First-principles data

hexagonal Ir2N [P6_3/mmc]; LAK; density of states within about 0.2 eV of the Fermi level 0.920 states/eV per atom
rhombohedral F6LiP [R-3]; optB88-vdW; theoretical band gap 7.48 eV
orthorhombic Cd3Mg4O7 [Imm2], uniaxial [010] strain of +1%; HSE03; theoretical smallest direct gap 2.422 eV
monoclinic K6NbO16Ta [C2], -2% (001) biaxial strain; DFT (PBE) (remark: doubtful); hole mass (harmonic mean over directions) 4.180 m_e
defect chalcopyrite In2Se4Zn; hybrid DFT (HSE06); theoretical band gap 1.95 eV [expt.: band gap 1.82 eV (defect chalcopyrite, photoelectric)]
PdSeS [Pca21], -1.5% biaxial strain in the (001) plane; rVV10; longest distance from Pd to its first shell of neighbours 2.507 Å; strain normal to the (001) plane 0.682 %
rhombohedral LiO3Os [R-3c], -0.75% (0001) biaxial strain; PET-OMAD-S (machine-learned potential); energy relative to the unstrained cell 0.954 meV/atom; mean in-plane stress, positive in tension -2.119 GPa
hexagonal La2O3 [P-3m1], uniaxial [0001] strain of +1%; DFT (PBE); theoretical band gap 3.85 eV [expt.: unstrained La2O3 (P-3m1): band gap 5.5 eV (optical edge)]
ZrS2 [Fm-3m]; PET-OMAD-S (machine-learned potential); energy of formation -1.38 eV per atom [expt.: ZrS2 (P-3m1): formation enthalpy -573 kJ/mol (powder, assessed value from the OECD NEA thermochemical review)]
SrCd2As2 [P-3m1], +2.4% biaxial strain in the (0001) plane; PET-MAD-S 1.6 (machine-learned potential); lowest optical phonon at the zone centre (negative if imaginary) 59.94 cm⁻¹
trigonal Pb3Si [P3m1]; PBE+D3 (remark: doubtful); mean Fermi velocity 4.303 10⁵ m/s
NiSi [P63/mmc], started as wurtzite; DFT (PBEsol); energy of formation -0.04 eV per atom [expt.: NiSi (Pnma): formation enthalpy -20.6 kcal/mol (298 K)]
cubic ordered Al0.75In0.25P [P-43m], +1% (001) biaxial strain, out-of-plane dimension fixed; GW (G0W0 from PBE); theoretical smallest direct gap 2.252 eV
monoclinic Nb2NiO8Sn [C2/m]; DFT (LDA); energy of formation -2.21 eV per atom
zinc-blende Si0.5Ge0.5, -0.8% (001) biaxial strain; DFT (PBEsol); lowest optical phonon at the zone centre (negative if imaginary) 409.7 cm⁻¹; mean electronic relative permittivity 14.89
orthorhombic CGe2PbSi2 [Imm2]; DFT (LDA); bulk modulus 92 GPa
GaTe, 2D form; HSE03; theoretical band gap 1.92 eV
Ge5SSe4 [R-3m]; DFT (PBEsol); volume 21.0 Å³ per atom
cubic Pt [Fm-3m]; DFT (PBE); density of states within about 0.2 eV of the Fermi level 1.885 states/eV per atom; mean Fermi velocity 4.084 10⁵ m/s; shear modulus (Hill average) 55.12 GPa; Young's modulus (Hill average) 153.8 GPa; elastic constant C11 302.2 GPa; elastic constant C12 217.3 GPa [expt.: shear modulus 64 GPa (approximate, depends on sample preparation), Young's modulus 170 GPa (fcc, 293 K), C11 346.7 GPa (fcc, 298 K), C12 245.8 GPa (single crystal, 300 K, inelastic X-ray scattering)]
tetragonal Ag9InSbSn [P4mm], uniaxial [110] strain of +0.8%; SevenNet-l3i5 (machine-learned potential); energy relative to the unstrained cell 0.110 meV/atom; uniaxial stress, positive in tension 0.222 GPa
cubic perovskite CaO3Zr; DFT (PBEsol); volume 13.7 Å³ per atom [expt.: volume 12.99 Å³/atom (diffraction)]
NiAs-type NiTe, -0.5% (0001) biaxial strain; DFT (PBEsol); strain normal to the (0001) plane 0.476 %
GaSb-I; PBEsol+D3(BJ) (remark: without LO-TO splitting); top optical phonon 232 cm⁻¹ [expt.: highest zone-centre phonon 225.6 cm⁻¹ (zinc blende, Raman scattering)]
monoclinic CSiTaW [C2/m], +2.4% (001) biaxial strain, out-of-plane dimension fixed; DFT (PBEsol); density of states within about 0.2 eV of the Fermi level 0.419 states/eV per atom; energy relative to the unstrained cell 26.76 meV/atom; mean in-plane stress, positive in tension 13.17 GPa